Computed values

Task: estimate the PBEsol+D3 result for a freestanding sheet of SnSTe [No. 156] (2-layer).
Answer: electronic density of states near the Fermi level (within about 0.2 eV) 0.349 states/eV per atom

Q: What does r²SCAN give for HfZrSSe3 [C2/m] (remark: doubtful: it includes the strain energy of another functional's geometry)?
A: The enthalpy of formation is -1.63 eV/atom.

Task: estimate the LDA result for the (0001) surface of α-alumina [No. 167] (8.7 Å slab) (remark: doubtful: it includes the strain energy of another functional's geometry).
Answer: surface formation energy 2.18 J/m²
As measured, Al2O3 (R-3c) has a mean surface energy of 1 J/m² (from equilibrium with liquid nickel, sessile drop).

Task: estimate the LDA result for the (010) surface of B4N3P [Cm] (6.8 Å film) (remark: doubtful: it includes the strain energy of another functional's geometry).
Answer: surface formation energy 0.91 J/m²

Task: estimate the revPBE result for the (1 1 0) surface of LaB5P [No. 99] (8.9 Å slab) (remark: doubtful: it includes the strain energy of another functional's geometry).
Answer: surface formation energy 1.93 J/m²

Q: What does r²SCAN give for nitrogen-site phosphorus (site 2 of 4) in Nb4WCN4 [No. 156] (1/16 substitution)?
A: The electronic density of states near the Fermi level (within about 0.4 eV) is 0.217 states/eV per atom.

Task: estimate the PBE result for a (0001) film of Cu (about 14 Å thick, with Co for the outermost Cu).
Answer: electronic density of states near the Fermi level (within about 0.2 eV) 0.730 states/eV per atom, spin polarization near EF -55.77 % and largest atomic spin magnetic moment 1.770 Bohr magnetons

Task: estimate the PBE+D3(BJ) result for a freestanding sheet of ordered InSe0.5S0.5 [No. 156] (1-layer).
Answer: calculated minimum direct band gap 1.810 eV

Task: estimate the PBE result for the (0 1 0) surface of ordered Sn0.5Ge0.25Si0.25O2 [No. 35] (9.6 Å slab).
Answer: EA 6.31 eV

Task: estimate the revPBE result for MgNiH3 [Pm-3m].
Answer: V/N 7.6 A^3/atom

Task: estimate the PBE result for the (11-20) surface of ordered In0.2Ga0.4Al0.4Sb [No. 160] (4.5 Å slab).
Answer: average distance from each atom to its closest neighbor 2.667 Å, film thickness (nucleus to nucleus) 3.147 Å and shortest interatomic contact 2.643 Å

Task: estimate the rev-vdW-DF2 result for Zr2SnPtS8 [C2/m].
Answer: enthalpy of formation -1.07 eV/atom

Q: What does PBE give for the (1 0 0) surface of Li3PS4 (lithium thiophosphate) [No. 121] (11.2 Å slab)?
A: The EA is 3.64 eV.

Task: estimate the PBEsol result for the (0 0 1) surface of bcc chromium (9.8 Å slab) (remark: doubtful).
Answer: electronic density of states near the Fermi level (within about 0.2 eV) 0.620 states/eV per atom, spin polarization near EF 23.65 % and largest atomic spin magnetic moment 2.213 Bohr magnetons

Task: estimate the LDA result for a neutral nitrogen vacancy defect (next to 2 Si) in ZrSi5N8 [No. 82] (28-atom supercell, elemental reference states).
Answer: formation energy 3.25 eV

Q: What does PBEsol give for the (010) surface of CaMgC2N4 [C2/m] (6.9 Å film)?
A: The average distance from each atom to its closest neighbor is 1.481 Å, the film thickness (nucleus to nucleus) is 5.182 Å and the shortest interatomic contact is 1.231 Å.

Task: estimate the PBE+D3(BJ) result for a freestanding sheet of CdGeI6 [No. 149] (1-layer).
Answer: ionization potential (IP) 6.05 eV

Q: What does PBE give for the (11-20) surface of WC-type NbN [P-6m2] (7.4 Å film)?
A: The work function φ is 4.04 eV.
When NbN (phase not stated) is measured, the work function is 3.92 eV.

Task: estimate the PBEsol result for Au substituting for Ni (site 5 of 5) in Fe3Co4Ni5 [Pm] (20% Au).
Answer: electronic density of states near the Fermi level (within about 0.4 eV) 0.853 states/eV per atom, spin polarization near EF -52.80 %, total spin moment per cell 16.86 Bohr magnetons and largest atomic spin magnetic moment 2.750 Bohr magnetons

Task: estimate the r²SCAN result for the (11-20) surface of Ca2N (dicalcium nitride) [No. 166] (5.3 Å slab).
Answer: work function φ 2.36 eV
As measured, Ca2N (R-3m) has a work function of 3.5 eV (photoemission).

Q: What does PBE0@PBE give for GeSi2N4 [No. 11]?
A: The calculated electronic band gap is 5.96 eV.

Task: estimate the MACE-MPA-0 (machine-learned potential) result for Ta2WN3 [No. 155].
Answer: V/N 10.5 A^3/atom

Task: estimate the PBEsol result for the (1 0 0) surface of monoclinic AlGaO3 [No. 12] (5.9 Å slab).
Answer: calculated minimum direct band gap 3.221 eV
Experimentally, AlGaO3 (alloy, R-3c) has a band gap of 6.45 eV (film, XPS energy-loss onset).

Q: What does r²SCAN give for the (1 1 0) surface of chalcopyrite copper gallium diselenide [No. 122] (5.9 Å slab)?
A: The surface formation energy is 0.41 J/m².

Task: estimate the PBEsol result for AgBiCrMoO8 [No. 82].
Answer: effective mass of electrons 1.65 m₀

Q: What does PBE+D3(BJ) give for selenium-site tellurium (site 2 of 3) in ordered GeS1.4Se0.6 [No. 156] (1/12 substitution) (remark: doubtful)?
A: The cell length c is 29.29 Å.

Q: What does PBE give for the (0 1 0) surface of ordered Sc0.8In0.2N [No. 71] (4.6 Å slab)?
A: The average distance from each atom to its closest neighbor is 2.169 Å, the film thickness (nucleus to nucleus) is 2.445 Å and the shortest interatomic contact is 2.114 Å.

Task: estimate the AM05 result for Pb substituting for Tl (next to 6 Br) in Tl3ClBr2 [P-6m2] (under -2.4% of biaxial strain in the (0001) plane (on the ordered crystal's own axes), 1 in 12) (remark: doubtful).
Answer: total spin moment per cell 0.332 Bohr magnetons and largest atomic spin magnetic moment 0.135 Bohr magnetons

Q: What does mBJ give for Li2ZrTeO6 [No. 146]?
A: The calculated largest spacing between adjacent energy levels near the Fermi level is 4.165 eV and the calculated gap between the highest occupied and lowest unoccupied levels is 4.165 eV.
When Li2ZrTeO6 (R3) is measured, the band gap is 4.08 eV.

Q: What does r²SCAN give for the (1 0 0) surface of CoPd [No. 59] (9.2 Å slab) (remark: doubtful: it includes the strain energy of another functional's geometry)?
A: The surface formation energy is 1.79 J/m².

Q: What does r²SCAN+SOC give for Li9Bi2Sb [No. 71]?
A: The enthalpy of formation is -0.64 eV/atom.

Task: estimate the PBEsol result for the (11-20) surface of ordered MnSe0.5Te0.5 [No. 160] (6.3 Å slab) (remark: not the ground state).
Answer: electronic density of states near the Fermi level (within about 0.2 eV) 0.578 states/eV per atom, spin polarization near EF 52.90 % and largest atomic spin magnetic moment 4.096 Bohr magnetons